| crystal | space group | theory | result | experimental value |
|---|---|---|---|---|
| Hf5TiIn4 | P4/mmm | r²SCAN | Hf 5d orbital occupancy per atom 3.1; barycentre of the filled part of the Hf 5d band referenced to the Fermi energy -1.69 eV; Ti 3d orbital occupancy per atom 2.8; barycentre of the filled part of the Ti 3d band referenced to the Fermi energy -1.27 eV; In 5s orbital occupancy per atom 1.0; barycentre of the filled part of the In 5s band referenced to the Fermi energy -6.34 eV | - |
| SmTbO2Br2 | P4mm | r2SCAN+rVV10 | shortest Tb–O bond length 2.24 Å; shortest Sm–O bond length 2.28 Å; shortest Sm–Br bond length 3.17 Å; shortest Tb–Br bond length 3.19 Å | - |
| Hf3Cu2Ge3 | Cmcm | r²SCAN | unscreened Drude plasma energy 3.30 eV; smallest eigenvalue of the unscreened plasma frequency tensor 3.02 eV; energy of the lowest plasmon mode 18.02 eV; solar absorptance of an opaque sample 47 %; visible light transmission (VLT) through a 10 nm film 23 %; spectral extent of optical hyperbolicity 0.00 eV | - |
| Ni2Ir | I4/mmm | r²SCAN | formation energy from the elements 0.06 eV per atom | - |
| Lu3Ga5O12 | Ia-3d | HSE06 | computed lowest direct bandgap 5.21 eV; computed band-gap energy (incl. SOC) 5.16 eV | optical gap = 5.53 eV (295 K, absorption onset) |
| VCo2Zn | P4/mmm | r²SCAN | real relative permittivity (n² − k²) at 633 nm 11; imaginary part of the relative permittivity at 633 nm 30 | - |
| Ca2Pd3CuSn4 | P-4m2 | r²SCAN | Sn 5p orbital occupancy per atom 3.1; barycentre of the filled part of the Sn 5p band referenced to the Fermi energy -2.89 eV | - |
| LaHfNbO6 | P-31c | r²SCAN | electron effective mass for density of states calculations 13 m_0; NC (300 K) 1.2e+21 per cm³; energy of the next conduction band above the lowest one 0.00 eV; effective hole mass 2.2 m_0; mdh* 4.9 m_0; valence-band effective DOS at 300 K 2.7e+20 per cm³ | - |